ordered AlTe0.5Se0.5 (P-6m2), shear strain of +3% between the [11-20] and [0001] directions
functional: DFT-HSE06
calculated band gap: 1.4 eV

GeCSi6 (R3), -1% biaxial strain in the (0001) plane
functional: DFT-PBE
volume: 16 Å³/atom

NbMoRu2 (P4/mmm), (100) in-plane biaxial strain of -0.75%
functional: PET-OMAD-S (machine-learned potential)
energy relative to the unstrained cell: 2.036 meV/atom
mean in-plane stress, positive in tension: -2.929 GPa

WHfS3Se (P3m1)
functional: DFT-PBE
remark: doubtful: it includes the strain energy of another functional's geometry
formation energy: -1.0 eV/atom

BaSrZrTiO6 (Pmm2), +4.5% biaxial strain in the (001) plane, other dimensions held
functional: DFT-r2SCAN
energy relative to the unstrained cell: 59.56 meV/atom
mean in-plane stress, positive in tension: 13.80 GPa

CoPdSi2 (P21)
functional: DFT-PBEsol
volume: 12 Å³/atom

GeV4C4Sn (Imm2)
functional: MACE-MPA-0 (machine-learned potential)
bulk modulus: 127 GPa

Ta (Im-3m)
functional: DFT-PBEsol
density of states within about 0.2 eV of the Fermi level: 1.301 states/eV per atom
mean Fermi velocity: 6.139 10⁵ m/s

perovskite YCrO3
functional: DFT-r2SCAN
remark: not the ground state
largest spin moment on one atom: 2.414 μB
expt.: ordered moment = 3 μB (orthorhombic perovskite, for Cr, neutron diffraction)

Al3As2Sb (P3m1), +1.5% strain along [1-100], no Poisson relaxation
functional: SevenNet-l3i5 (machine-learned potential)
energy relative to the unstrained cell: 1.662 meV/atom
uniaxial stress, positive in tension: 1.367 GPa

MnS2 (Fd-3m)
functional: DFT-PBEsol
volume: 17 Å³/atom
expt.: MnS2 (Pa-3): volume = 18.76 Å³/atom (diffraction)

WTiO4 (Cmmm), (010) in-plane biaxial strain of +2%
functional: PET-OMat-S (machine-learned potential)
remark: doubtful: it relaxed to a cell whose proportions differ from the given one's by over 8%
energy relative to the unstrained cell: 13.17 meV/atom
mean in-plane stress, positive in tension: 8.756 GPa

Pb2Sn2S2TeSe (Pmm2)
functional: DFT-PBE
lattice constant a: 4.298 Å
lattice constant b: 6.143 Å
lattice constant c: 18.22 Å
density: 6.368 g/cm³
mean distance to the nearest neighbour: 2.900 Å

ZrO2 (P42/nmc)
functional: GW (G₀W₀@PBE)
calculated band gap: 5.5 eV
expt.: band gap = 5.8 eV (tetragonal)

PdAuAg6 (P4/mmm), uniaxial strain ∥ [001]: -1%
functional: SevenNet-0 (machine-learned potential)
volume: 18 Å³/atom

ordered K3OBr0.5I0.5 (P4/mmm)
functional: DFT-PBE
remark: without LO-TO splitting
highest zone-center phonon: 297 cm-1